DFT results

With r2SCAN+D3(BJ), we obtain for Cu₃Nb₂O₈ (space group P1̄) (remark: not the ground state) a maximum local spin moment of 0.681 μB. Experiment gives Cu3Nb2O8 (P-1) an ordered moment of 0.89 μB (triclinic, polar helicoidal magnetic phase, powder, for Cu, 1.6 K). With rVV10, we obtain for molybdenum tribromide (space group Pmmn) a maximum local spin moment of 1.767 μB. With PBEsol, we obtain for a P(O) center (4-fold site) in RbCrS₂O₈ (space group P3̄) (1 out of 24) a maximum local spin moment of 2.494 μB. With r2SCAN+rVV10, we obtain for the (100) MgMnBi₂S₄Br₂ surface (space group C2/m) (thickness t = 12.5 Å) (remark: not the ground state) a maximum local spin moment of 4.452 μB. Calculations on Rb6Ag3Cr3SeCl17 (space group P1) with r2SCAN+rVV10 (remark: doubtful) yield a maximum local spin moment of 2.845 μB. Calculations on Zn2VO4 (space group Imma) with LDA+U yield a maximum local spin moment of 1.021 μB. Calculations on VSe (space group Cmcm) with r²SCAN yield a maximum local spin moment of 2.481 μB. With HSE12s, we obtain for the (010) surface of Fe2GeO5 (space group Cmcm) (9.8 Å film) a maximum local spin moment of 4.186 μB. Calculations on Ag3MnF7 (space group Cm) with HSE03 yield a maximum local spin moment of 2.691 μB. Calculations on Fr₃MnO₄ (space group Imm2) with PBEsol yield a maximum local spin moment of 1.448 μB. Calculations on a Mo(P) center in chalcopyrite-type CuPN₂ (6.25% Mo-doped) with PBEsol (remark: doubtful: differences from other cells or methods may come from unequal k-meshes, smearings or other settings) yield a maximum local spin moment of 0.497 μB. With LDA, we obtain for Ca substituting for Ru in RuAl2 (space group Fddd) (1 in 8) a maximum local spin moment of 0.000 μB. Calculations on the (11-20) surface of Fe4PtNi3 (space group R3m) (6.4 Å film) with PBEsol (remark: doubtful: the cells may differ in a second way, such as a distortion that only some of them made, so their differences needn't come from the stated change) yield a maximum local spin moment of 3.017 μB. With PBEsol+SOC, we obtain for MgV2P2O10 (space group C2/m) a maximum local spin moment of 0.981 μB and a maximum absolute local orbital moment of 0.019 μB. With HSE06, we obtain for the (010) surface of SrMn2F6 (space group C2/m) (6.1 Å film) (remark: not the ground state) a maximum local spin moment of 4.465 μB. With r²SCAN, we obtain for a (0001) film of EuHg3 (about 8 Å thick, with La for the outermost Eu) a maximum local spin moment of 6.996 μB.